We ran LAK on Heusler MnPd₂In (-0.75% isotropic strain within the (001) plane) and found that its density of states within about 0.2 eV of the Fermi level is 0.397 states/eV per atom, its mean Fermi velocity is 8.752 10⁵ m/s, its spin polarisation near the Fermi level is -16.93 % and its largest spin moment on one atom is 4.190 μB. In experiments on unstrained MnPd2In (Fm-3m), the ordered moment is 4.3 μB (powder, for Mn, neutron diffraction).
We ran HISS on GaAlAs2 (C2/m) (on the lattice of GaAlP2) and found that its calculated band gap is 0.84 eV.
When InAlSb₂ (P4̄m2) (+1.6% isotropic strain within the (001) plane) is calculated with DFT (LDA), the energy relative to the unstrained cell is 3.451 meV/atom and the mean in-plane stress, positive in tension is 1.100 GPa.
We ran TPSS on TaIrSi (F-43m) and found that its electron effective mass is 0.25 electron masses.
We ran PET-MAD-S 1.6+D3(BJ) (machine-learned potential) on Sb2STeSe (P2/m) and found that its shear modulus (Hill average) is 18.93 GPa, its Young's modulus (Hill average) is 47.48 GPa, its highest zone-centre vibration of the computed cell is 211.4 cm⁻¹, its energy of mixing from Sb2STe2 and Sb2SSe2 in the R-3m structure is 3.379 meV/atom and its Poisson's ratio (Hill average) is 0.254.
When In₃AlSbP₃ (Pmm2) is calculated with HSE12+SOC, the calculated smallest direct gap is 1.394 eV.
When Ag₅Pd (R32) is calculated with DFT (PBEsol), the formation energy is -0.03 eV per atom.
We ran DFT (r2SCAN) on NbV₂Pd₃ (P4/mmm) and found that its formation energy is -0.22 eV per atom.
We ran PBEsol+D4 on GaB₃N₄ (P4̄3m) and found that its mean electronic relative permittivity is 5.007, its long-wavelength refractive index (mean over directions) is 2.238 and its birefringence (extraordinary less ordinary index) is 0.000.
When CaThIBr5 (P1) is calculated with r²SCAN+D3(BJ), the density is 4.434 g/cm³, the mean distance to the nearest neighbour is 2.875 Å, the lattice constant a is 7.049 Å, the lattice constant b is 7.100 Å, the lattice constant c is 7.139 Å and the mean distance from I to its 2 nearest neighbours is 3.093 Å.
When HgZn3Se2Te2 (R3m) (-1% uniaxial strain along [1-100]) is calculated with Stillinger-Weber (force field), the energy relative to the unstrained cell is 0.589 meV/atom and the uniaxial stress, positive in tension is -0.714 GPa.
When Zr₂CuB₂ (Cmmm) (at the lattice parameters of Ti₂CuB₂) is calculated with hybrid DFT (HSE06), the density of states within about 0.2 eV of the Fermi level is 0.272 states/eV per atom.
We ran mBEEF on ZrGe₂CuN (P4/mmm) and found that its formation energy is 0.08 eV per atom.
When Bi4As2Se3 (P-3m1) (-2% uniaxial strain along [1-100]) is calculated with HSE06+D3 (remark: doubtful: the k-points may have missed a band edge, or a crossing of bands), the calculated band gap is 0.81 eV.
We ran mBJ on Na₂Li₄PSb (Pmm2) and found that its electron effective mass is 1.02 electron masses.
We ran hybrid DFT (HSE06) on Be3CdZn2Te6 (P3m1) and found that its calculated band gap is 2.10 eV.
When Cd₂Mg₃S₂Te₃ (R3m) is calculated with PET-OMAD-S+D3(BJ) (machine-learned potential) (remark: without LO-TO splitting), the highest zone-center phonon is 307 cm⁻¹.
When TiSnPtSe6 (P312) (at 6 GPa) is calculated with r²SCAN0, the calculated smallest direct gap is 1.153 eV.
We ran DFT (r2SCAN) on Cs3RbS2 (P-4m2) and found that its hole mass (harmonic mean over directions) is 2.230 m_e.
We ran DFT (r2SCAN) on VTe₂ (P6̄m2) and found that its magnetic moment is 0.33 μB per atom.
When Sn₂SeS₃ (R3̄m) ((0001) in-plane biaxial strain of +2.4%, no out-of-plane cell relaxation) is calculated with DFT (r2SCAN) (remark: without LO-TO splitting), the highest zone-center phonon is 303 cm⁻¹.
We ran DFT (LDA) on TaTiRu₄Rh₂ (P4/mmm) and found that its density of states within about 0.2 eV of the Fermi level is 1.022 states/eV per atom.
We ran HSE06+BSE on PbSbO₂F (P2₁/m) and found that its refractive index at 589 nm with excitons is 2.378.
When Fe₂Si (P3̄m1) is calculated with DFT (LDA), the formation energy is -0.54 eV per atom. Experimentally, Fe2Si (phase not stated) has a formation enthalpy of -77.9 kJ/mol.
We ran DFT (LDA) on Cd4ZnSeTe4 (R3m) (remark: doubtful: it includes the strain energy of another functional's geometry) and found that its formation energy is -0.35 eV per atom.
When TiMo₂TaSi₄ (Pmm2) (-1.5% strain applied along the [010] axis) is calculated with DFT (PBEsol), the lowest optical phonon at the zone centre (negative if imaginary) is 67.08 cm⁻¹.
When Au₂CdSiTe₄ (I4̄2m) is calculated with vdW-DF-C09, the formation energy is 0.14 eV per atom.
When TaNi (P4/nmm) (+1.5% isotropic strain within the (001) plane) is calculated with PET-MAD-S 1.6 (machine-learned potential), the volume is 14.5 Å³ per atom.
When MoNb2CN2 (I4/mmm) is calculated with HISS, the calculated band gap is 0.00 eV.
We ran DFT (LDA) on MgIn₂SiN₄ (I4̄2m) (remark: doubtful: it includes the strain energy of another functional's geometry) and found that its formation energy is -0.77 eV per atom.
We ran RPA@r²SCAN on L21 Ni₂ZnGe and found that its formation energy is -0.21 eV per atom.
When ScMoCr₄ (F4̄3m) is calculated with DFT (r2SCAN), the calculated band gap is 0.00 eV.